Simulation summary

α-V<sub>2</sub>Cu<sub>3</sub>O<sub>8</sub>, P substitutional on vanadium (P<sub>V</sub>), on 1 of 4 sublattice sites by r²SCAN+rVV10 -> theoretical largest spacing between adjacent energy levels near the Fermi level 0.872 eV, theoretical E<sub>LUMO</sub> − E<sub>HOMO</sub> 0.872 eV; vs experiment: undoped V2Cu3O8 (P-1): band gap = 2.18 eV (powder, diffuse reflectance)
Zn<sub>3</sub>Cd<sub>3</sub>S<sub>4</sub>Se<sub>2</sub> (space group P-4m2, No. 115), Te substitutional on Se (Te<sub>Se</sub>), on 1 of 4 sublattice sites by HSE06 -> theoretical largest spacing between adjacent energy levels near the Fermi level 1.841 eV, theoretical E<sub>LUMO</sub> − E<sub>HOMO</sub> 1.841 eV
RbCsTe (space group P4/nmm, No. 129), neutral vacancy on the Rb sublattice (V<sub>Rb</sub>), 24 atoms/cell by RS-DDH (remark: doubtful: the k-mesh, or the interpolation on it, may be too coarse) -> theoretical largest spacing between adjacent energy levels near the Fermi level 2.534 eV, theoretical E<sub>LUMO</sub> − E<sub>HOMO</sub> 0.891 eV
rhombohedral Al<sub>4</sub>C<sub>3</sub> by r²SCAN+rVV10+SOC -> theoretical largest spacing between adjacent energy levels near the Fermi level 1.676 eV, theoretical E<sub>LUMO</sub> − E<sub>HOMO</sub> 1.676 eV; vs experiment: band gap = 3.0 eV (approximate value)
Al<sub>2</sub>GaB<sub>2</sub>As<sub>5</sub> (space group R3m, No. 160), Pb substitutional on Ga (Pb<sub>Ga</sub>), on 1 of 4 sublattice sites by DD-PBE0 -> theoretical largest spacing between adjacent energy levels near the Fermi level 0.211 eV, theoretical E<sub>LUMO</sub> − E<sub>HOMO</sub> 0.000 eV
AuCuCs<sub>2</sub>Cl<sub>2</sub>Br<sub>4</sub> (space group I4/mmm, No. 139), neutral vacancy on the Cs sublattice (V<sub>Cs</sub>), 30 atoms/cell by HSE06 -> theoretical largest spacing between adjacent energy levels near the Fermi level 1.675 eV, theoretical E<sub>LUMO</sub> − E<sub>HOMO</sub> 0.000 eV, largest on-site spin moment 0.397 Bohr magnetons
ordered Mg<sub>0.25</sub>Cd<sub>0.25</sub>Zn<sub>0.5</sub>O (space group I-4, No. 82), neutral Zn-on-Cd antisite (Zn<sub>Cd</sub>), 32 atoms/cell by PBE0 -> theoretical largest spacing between adjacent energy levels near the Fermi level 3.244 eV, theoretical E<sub>LUMO</sub> − E<sub>HOMO</sub> 3.244 eV
ScSr<sub>2</sub>SbO<sub>6</sub> (space group C2/m, No. 12), neutral vacancy on the O sublattice (V<sub>O</sub>) (4-fold site), 30 atoms/cell by M11 -> theoretical largest spacing between adjacent energy levels near the Fermi level 8.970 eV, theoretical E<sub>LUMO</sub> − E<sub>HOMO</sub> 8.970 eV
HgLiCsSe<sub>2</sub> (space group C2/m, No. 12), neutral Cs self-interstitial (Cs<sub>i</sub>), 30 atoms/cell by PBEsol -> theoretical largest spacing between adjacent energy levels near the Fermi level 1.779 eV, theoretical E<sub>LUMO</sub> − E<sub>HOMO</sub> 0.000 eV
Pb<sub>7</sub>Se<sub>2</sub>Te<sub>5</sub> (space group P-1, No. 2), Sn substitutional on Pb (Sn<sub>Pb</sub>) (site 1 of 4), on 1 of 14 sublattice sites by DD-r²SCANH -> theoretical largest spacing between adjacent energy levels near the Fermi level 0.893 eV, theoretical E<sub>LUMO</sub> − E<sub>HOMO</sub> 0.893 eV
MgH<sub>6</sub>Cu<sub>3</sub>O<sub>6</sub>Cl<sub>2</sub> (space group P-3m1, No. 164), neutral vacancy on the Cu sublattice (V<sub>Cu</sub>), 36 atoms/cell by HSE06 (remark: doubtful) -> theoretical largest spacing between adjacent energy levels near the Fermi level 2.403 eV
zinc-blende InP (space group F-43m) by LDA -> theoretical largest spacing between adjacent energy levels near the Fermi level 0.537 eV, theoretical E<sub>LUMO</sub> − E<sub>HOMO</sub> 0.537 eV; vs experiment: band gap = 1.35 eV (cubic (-43m))
Sc<sub>2</sub>S<sub>3</sub> (space group Fddd, No. 70), Ta substitutional on Sc (Ta<sub>Sc</sub>) (site 2 of 2), with 6.25% tantalum by OFR2 -> theoretical largest spacing between adjacent energy levels near the Fermi level 0.882 eV, theoretical E<sub>LUMO</sub> − E<sub>HOMO</sub> 0.000 eV; vs experiment: undoped Sc2S3 (Fddd): band gap = 2.8 eV
Cs2SrMgBi2 (space group P-4m2), neutral Cs vacancy, 24-atom cell by HSE06 (remark: doubtful: the k-mesh, or the interpolation on it, may be too coarse) -> theoretical largest spacing between adjacent energy levels near the Fermi level 0.806 eV, theoretical E<sub>LUMO</sub> − E<sub>HOMO</sub> 0.060 eV
CaSr<sub>2</sub>SbBr<sub>3</sub> (space group P4/mmm, No. 123) by PBEsol -> theoretical largest spacing between adjacent energy levels near the Fermi level 1.329 eV, theoretical E<sub>LUMO</sub> − E<sub>HOMO</sub> 1.329 eV
rhombohedral TiBaO<sub>3</sub>, Ru substitutional on Ti (Ru<sub>Ti</sub>), on 1 of 9 sublattice sites by HSE06 (remark: doubtful) -> theoretical largest spacing between adjacent energy levels near the Fermi level 1.634 eV; vs experiment: undoped TiBaO3 (tetragonal, P4mm): band gap = 3.3 eV